* cubic Na2NiF6 (space group Fm-3m): PBE Poisson's ratio (Hill average) 0.290, longitudinal speed of sound in a polycrystal 3.829 km/s, transverse speed of sound in a polycrystal 2.082 km/s, elastic Debye temperature 296.9 K
* cubic Mg2Si (space group Fm-3m): vdW-DF-cx Poisson's ratio (Hill average) 0.188, longitudinal speed of sound in a polycrystal 7.852 km/s, transverse speed of sound in a polycrystal 4.869 km/s, elastic Debye temperature 572.6 K [lab value: Poisson's ratio 0.18, Debye temperature 578 K (from elastic constants, from measured elastic constants)]
* cubic Ba2AlTaO6 (space group Fm-3m), relaxed from R-3: MACE-MPA-0 (machine-learned potential) Poisson's ratio (Hill average) 0.256, longitudinal speed of sound in a polycrystal 6.214 km/s, transverse speed of sound in a polycrystal 3.560 km/s, elastic Debye temperature 500.3 K
* double perovskite Cs2NaInCl6: r2SCAN Poisson's ratio (Hill average) 0.257, longitudinal speed of sound in a polycrystal 3.460 km/s, transverse speed of sound in a polycrystal 1.980 km/s, elastic Debye temperature 212.1 K
* cubic NaCd3 (space group Pm-3m): AM05 Poisson's ratio (Hill average) 0.334, longitudinal speed of sound in a polycrystal 2.955 km/s, transverse speed of sound in a polycrystal 1.476 km/s, elastic Debye temperature 176.2 K